{"formula": "NbP", "sg": "I41md", "case": "-3% biaxial strain in the (110) plane, other dimensions held", "xc": "PET-OMat-S (machine-learned potential)", "remark": "without LO-TO splitting", "highest optical phonon frequency at Γ [1/cm]": 430, "experiment": "unstrained NbP (non-centrosymmetric body-centred tetragonal (NbAs type), I41md): highest zone-centre phonon 389.2 cm⁻¹ (single crystal, 300 K, polarized micro-Raman)"}
{"formula": "MoSeTe", "sg": "P63mc, No. 186", "xc": "PBE+D2", "E_f [eV per atom]": -0.42}
{"formula": "ZrSiC2", "sg": "P63mc, No. 186", "xc": "DFT (PBE)", "hole conductivity effective mass (directional harmonic mean) [mₑ]": 0.232}
{"formula": "3C-carborundum", "sg": "F-43m, No. 216", "case": "(001) biaxial strain, ε = +0.5%", "xc": "PBE+D3", "calculated minimum vertical band gap [eV]": 4.577, "experiment": "unstrained SiC (cubic, F-43m): smallest direct gap 6.0 eV (300 K)"}
{"formula": "Al7Ru", "sg": "C2/m, No. 12", "case": "P = 3 GPa", "xc": "DFT (PBEsol)", "DOS near E_F (about ±0.2 eV) [states/eV per atom]": 0.499}
{"formula": "TaScBa2O6", "sg": "Pmm2, No. 25", "xc": "r2SCAN meta-GGA", "longest Ba–neighbour distance in the first coordination sphere [Å]": 3.081}
{"formula": "GeBi2STe3", "case": "2D sheet, +4.5% in-plane uniaxial strain perpendicular to the shortest lattice vector, other dimensions fixed", "xc": "DFT (PBE)", "strain energy [meV per atom]": 10.77, "in-plane uniaxial stress (+ tensile, − compressive) [N/m]": 3.220}
{"formula": "Fe3Ni3O8", "sg": "Imm2", "case": "+0.8% uniaxial strain along [001]", "xc": "DFT-LDA", "remark": "doubtful", "DOS near E_F (about ±0.4 eV) [states/eV per atom]": 0.681, "spin polarisation of the electronic states near the Fermi level [%]": -67.68, "maximum spin magnetic moment on a single atom [μ_B]": 3.271}
{"formula": "GeSiO4", "sg": "Cmmm, No. 65", "case": "uniaxial strain ε = +1% along [010]", "xc": "DFT (PBE)", "frequency of the lowest Γ-point optical mode (negative values denote imaginary frequencies) [1/cm]": 184.8, "ε_∞ (isotropic average)": 3.962}
{"formula": "Mg3SeTe2", "sg": "C2/m, No. 12", "xc": "DFT (PBEsol)", "hole conductivity effective mass (directional harmonic mean) [mₑ]": 0.301}
{"formula": "Al3BSb2As2", "sg": "Pmm2, No. 25", "xc": "DFT (PBEsol)", "lattice parameter a [Å]": 3.990, "unit-cell parameter b [Å]": 4.011, "unit-cell parameter c [Å]": 11.65, "theoretical density [g cm⁻³]": 4.322, "average nearest-neighbour interatomic distance [Å]": 2.418}
{"formula": "SiGe2Sb4", "sg": "P21/m, No. 11", "xc": "PW91", "DOS near E_F (about ±0.4 eV) [states/eV per atom]": 0.342}
{"formula": "ZrLi8O6", "sg": "R-3, No. 148", "case": "P = 9 GPa", "xc": "DFT (PBEsol)", "remark": "doubtful", "unit-cell parameter c [Å]": 15.06}
{"formula": "AgFeZrO4", "sg": "Pnma", "xc": "PBE+U", "maximum spin magnetic moment on a single atom [μ_B]": 4.300}
{"formula": "Fe4ZnCaO8", "sg": "R3m, No. 160", "case": "uniaxial strain ε = -4.5% along [1-100]", "xc": "DFT (PBE)", "remark": "doubtful: the cells may differ in a second way, such as a distortion that only some of them made, so their differences needn't come from the stated change", "DOS near E_F (about ±0.4 eV) [states/eV per atom]": 0.462, "spin polarisation of the electronic states near the Fermi level [%]": -26.57, "maximum spin magnetic moment on a single atom [μ_B]": 3.641, "strain energy [meV per atom]": 8.424, "uniaxial stress σ (positive in tension) [GPa]": -5.716}
{"formula": "SnSi3C4", "sg": "Amm2, No. 38", "case": "uniaxial strain ε = +1.5% along [001]", "xc": "revPBE", "calculated minimum vertical band gap [eV]": 1.377}